{"formula": "Zr3TiO8", "sg": "P-43m", "case": "at 2.5 GPa", "xc": "r²SCAN", "mean atomic volume [Å3/atom]": 10.8}
{"formula": "trigonal Cr4Ge2CN", "sg": "P-3m1, #164", "case": "alternating spin-up and spin-down (11-20) planes", "xc": "GGA-PBEsol", "mean atomic volume [Å3/atom]": 10.9}
{"formula": "trigonal Fe2Pt", "sg": "P-3m1, #164", "xc": "MEAM (force field)", "mean atomic volume [Å3/atom]": 12.7}
{"formula": "RbTlAg2Te2", "sg": "Pnnm", "case": "P2/m order with 75% unlike pairs", "xc": "HSE", "mean atomic volume [Å3/atom]": 33.2}
{"formula": "orthorhombic BaMgAu2Zn", "sg": "F222, #22", "case": "I-4m2 configuration", "xc": "PET-OMat-S (machine-learned potential)", "mean atomic volume [Å3/atom]": 24.7}
{"formula": "CrB-type ScSi", "sg": "Cmcm, #63", "xc": "r²SCAN", "mean atomic volume [Å3/atom]": 18.1}
{"formula": "MgLi2SiS4", "sg": "I-42m", "xc": "PET-MAD-S 1.6 (machine-learned potential)", "mean atomic volume [Å3/atom]": 20.0}
{"formula": "trigonal Cr2NbWN4", "sg": "P3m1, #156", "case": "-0.8% isotropic strain within the (0001) plane", "xc": "GGA-PBEsol", "mean atomic volume [Å3/atom]": 10.8}
{"formula": "orthorhombic ZrTi5S8", "sg": "Cmmm, #65", "xc": "MACE-MPA-0 (machine-learned potential)", "mean atomic volume [Å3/atom]": 16.9}
{"formula": "Ta5W4Ru", "sg": "P4/mmm", "xc": "PET-OMat-S (machine-learned potential)", "mean atomic volume [Å3/atom]": 16.9}
{"formula": "orthorhombic SnCd3SeTe3", "sg": "Amm2, #38", "xc": "HSE", "mean atomic volume [Å3/atom]": 33.0}
{"formula": "Mn2CrSi", "sg": "I4/mmm", "xc": "SevenNet-l3i5 (machine-learned potential)", "remark": "doubtful: it relaxed to a cell whose proportions differ from the given one's by over 8%", "mean atomic volume [Å3/atom]": 11.4}
{"formula": "orthorhombic Pb2Hg3SeTe4", "sg": "Immm, #71", "xc": "GGA-PBEsol", "mean atomic volume [Å3/atom]": 28.7}
{"formula": "Hf6P2As", "sg": "P-62m", "xc": "PET-OMat-S (machine-learned potential)", "mean atomic volume [Å3/atom]": 18.5}
{"formula": "HfTa3", "sg": "Fm-3m", "xc": "HSE", "mean atomic volume [Å3/atom]": 19.0}
{"formula": "MgTiO3 perovskite", "sg": "Pnma, #62", "xc": "r²SCAN", "mean atomic volume [Å3/atom]": 9.8, "measured": "MgTiO3 (R-3): volume 10.26 Å³/atom (diffraction)"}